With r2SCAN meta-GGA, we obtain for B1 LiCl (uniaxial strain ε = +2% along [111]) a theoretical energy band gap of 7.14 eV. When unstrained LiCl (rock salt, Fm-3m) is measured, the band gap is 9.4 eV (mostly low-temperature values). Calculations on ordered WS₀.₇₅Se₁.₂₅ [P3m1, trigonal] (-2% (0001) biaxial strain) with HSE06@PBE yield a theoretical energy band gap of 1.22 eV. Calculations on YGaN₂ [P3m1, trigonal] with SCAN yield a theoretical energy band gap of 1.20 eV. With HSE06@PBE, we obtain for ordered Hg₀.₅Zn₀.₅S [P3m1, trigonal] (+1.6% [0001] uniaxial strain, lateral dimensions fixed) a theoretical energy band gap of 1.21 eV. Calculations on PbAs₂S₂Te₂ [R3̄m, rhombohedral] with LDA (VWN) yield a theoretical energy band gap of 0.32 eV. Calculations on YAlBN₃ [P3̄m1, trigonal] with HSE06 hybrid DFT yield a theoretical energy band gap of 0.00 eV. Calculations on NiCdBi₈ [C222, orthorhombic] with LDA (VWN) yield a theoretical energy band gap of 0.00 eV. Calculations on MgGeO₃ [R32, rhombohedral] (with the lattice vectors of MgSnO₃) with DFT (PBEsol) yield a theoretical energy band gap of 1.66 eV. As measured, unstrained MgGeO3 (Pbca) has an optical gap of 5.68 eV (polycrystal, 295 K, diffuse reflectance). Calculations on Sr₃Fe₂O₅ [Immm, orthorhombic] ((001) biaxial strain, ε_∥ = +1%, ε_⊥ = 0) with DFT (PBEsol) yield a theoretical energy band gap of 0.00 eV. With TPSS, we obtain for Pb₂NiN₂ [I4/mmm, tetragonal] a theoretical energy band gap of 0.00 eV. Calculations on GeTiO₃ [P4mm, tetragonal] with GW (G0W0@LDA) yield a theoretical energy band gap of 3.28 eV. Calculations on SnO₂ [P4₂/nmc, tetragonal] with B3LYP yield a theoretical energy band gap of 2.42 eV. In the lab, SnO2 (P42/mnm) shows a band gap of 3.5 eV (n-type electrode). Calculations on InGaAlN₃ [P3m1, trigonal] ((0001) biaxial strain, ε_∥ = +1.5%, ε_⊥ = 0) with HSE06@PBE yield a theoretical energy band gap of 1.83 eV. Calculations on TiZr₂O₆ [P3̄m1, trigonal] (with the lattice vectors of HfZr₂O₆) with r2SCAN meta-GGA yield a theoretical energy band gap of 2.20 eV. With HSE06 hybrid DFT, we obtain for CdHgTe2 [P3m1] a theoretical energy band gap of 0.36 eV. With HSEsol, we obtain for ordered GaSe₀.₇₅S₀.₂₅ [P3m1, trigonal] (-1% (0001) biaxial strain) a theoretical energy band gap of 1.86 eV. With HSE06 hybrid DFT, we obtain for ordered Ga₀.₆Al₀.₄As [R3m, rhombohedral] a theoretical energy band gap of 1.78 eV. Measurements on Ga0.6Al0.4As (alloy, F-43m) find a band gap of 1.92 eV (film, 296 K, band-edge photoluminescence peak energy, composition by AES). Calculations on Mo₃Ag [Pm3̄n, cubic] with DFT (PBEsol) yield a theoretical energy band gap of 0.00 eV. With optB88-vdW, we obtain for ordered Mg₀.₅Zn₀.₅O [R3̄m, rhombohedral] (+4.5% [0001] uniaxial strain, lateral dimensions fixed) a theoretical energy band gap of 2.19 eV. Experiment gives Mg0.5Zn0.5O (alloy) a band gap of 4.5 eV (film). With r2SCAN meta-GGA, we obtain for VHf7Si8 [Pmmm] a theoretical energy band gap of 0.00 eV. With PBE0@PBE, we obtain for AlNbO₄ [P4̄m2, tetragonal] (at p = 10 GPa) a theoretical energy band gap of 5.02 eV. Calculations on Ag₂NiSn [Pmm2, orthorhombic] (+4.5% (001) biaxial strain) with r2SCAN meta-GGA yield a theoretical energy band gap of 0.00 eV. Calculations on TaZrCN [Pmm2, orthorhombic] (at p = 4 GPa) with DFT (PBEsol) yield a theoretical energy band gap of 0.00 eV. With DFT (PBE), we obtain for Nb₂WMoO₈ [C2/m, monoclinic] a theoretical energy band gap of 0.00 eV. With HSEsol, we obtain for Pb₂ZrTiO₆ [I4mm, tetragonal] (+1% (100) biaxial strain) a theoretical energy band gap of 3.59 eV. With GW (G0W0@PBE), we obtain for HfSnS₂Se₂ [P3m1, trigonal] a theoretical energy band gap of 0.84 eV. With GW (G0W0@PBEsol), we obtain for Ga₂InN₃ [P3̄m1, trigonal] a theoretical energy band gap of 1.23 eV. With r2SCAN meta-GGA, we obtain for SnSiO4 [Cmmm] a theoretical energy band gap of 3.02 eV. Calculations on Sn5O6 [P21/c] (+3.6% uniaxial strain along [001]) with PBE0 yield a theoretical energy band gap of 3.06 eV. Calculations on Au3AgIn [P3m1] with DFT (PBE) yield a theoretical energy band gap of 0.00 eV. With GLLB-SC, we obtain for HfSi5N8 [I-4] a theoretical energy band gap of 5.89 eV. Calculations on MgCdGe2O4 [Pm] with HSE06@PBE yield a theoretical energy band gap of 2.88 eV.